Calculated properties

We ran DD-RSH-CAM with spin-orbit coupling on corundum-type Mg4Ta2O9 (space group P-3c1) and found that its calculated smallest vertical gap relative to the band gap Eg, both from DD-RSH-CAM is 0.00 eV.
When YAgSnSb(104) (space group P4/nmm, No. 129) is calculated with r2SCAN meta-GGA, the work function φ is 4.06 eV.
When LiNi2O4(103) (space group Imma, No. 74) is calculated with r²SCAN+U+rVV10 (remark: may be polar), the surface energy σ is 1.56 J m-2.
We ran r²SCAN+rVV10 on Hf2Zr3N4 (space group C2/m) and found that its Wulff-averaged surface energy is 1.93 J m-2, its largest {hkl} Wulff area fraction is 58 %, its ECS flatness is 1.02, its elongation of the equilibrium morphology is 1.01, its particle sphericity from the Wulff construction is 0.84 and its E_f of a 5 nm nanoparticle is -1.581 eV atom⁻¹.
We ran r²SCAN+rVV10 on Sc11Ni4Cu9 (space group P4/mmm, No. 123) and found that its net magnetic moment μ is 0.00 Bohr magnetons per atom.
We ran r2SCAN meta-GGA on the (211) surface plane of uranium tetraboride (UB4) (space group P4/mbm, No. 127) and found that its surface energy σ is 2.22 J m-2.
We ran r2SCAN meta-GGA on antiperovskite Ca3SnO(110) (space group Pm-3m, No. 221) (remark: on (110), N next to Ca, H to O) and found that its NH3 dissociated-state energy with the fragments next to each other (r2SCAN meta-GGA) is -0.75 eV.
We ran band alignment in G0W0 (on r²SCAN's bands) on the (010) surface of LuAlO3 (space group Pnma) and found that its G0W0 ionization potential is 7.38 eV and its depth of the G0W0 quasiparticle conduction band edge below the vacuum level is -1.42 eV.
We ran r2SCAN meta-GGA on Nb2As4O15 (space group P21) and found that its separation between the STH level and the top of the valence band is 2.65 eV and its stabilisation energy of the self-trapped hole relative to the delocalised hole is 1.076 eV.
When hcp rhenium is calculated with r2SCAN meta-GGA, the V/N is 14.7 A^3/atom. When it is measured, the volume is 14.71 Å³/atom (diffraction).
We ran r²SCAN+rVV10 on HgMoN2 (space group P6_3/mmc, No. 194) and found that its density ρ is 10.79 g/cm³, its energy relative to competing phases is 189 meV per atom, its E_coh per atom is 4.27 eV atom⁻¹ and its total density of states (TDOS) at EF is 0.12 per eV per atom.
When P on Sn's site in rutile SnO2 (space group P42/mnm) is calculated with a hydrogen-like model (on r²SCAN's band mass) (remark: a hydrogen-like estimate), the donor ionisation energy EC − ED calculated with HSE06 is 0.03 eV and the deepest defect level from the nearest band edge (HSE06) is 0.03 eV.